Simulation summary

Compound  Space group  Case  Method  Result  measured
Cu2CdSiS4  Ama2, no. 40  -  PET-OMat-S (machine-learned potential)  formation energy -0.4 eV per atom  -
Nb6Cr  C2/m  -  DFT-PBEsol  volume per atom 17 Å³/atom  -
InSb (indium antimonide)  P6_3/mmc, no. 194  at 1 GPa  hybrid DFT (HSE06)  calculated bandgap energy 0.0 eV  InSb (zincblende, F-43m) at ambient pressure: band gap = 0.17 eV (300 K)
hcp aluminum  -  -  SevenNet-l3i5 (machine-learned potential)  volume per atom 16 Å³/atom  Al (Fm-3m): volume = 16.60 Å³/atom (diffraction)